α-PbGe4O9: theory against experiment

Volume
- calculated, r2SCAN meta-GGA: 12.83 Å³/atom
- expt.: 12.78 Å³/atom (diffraction)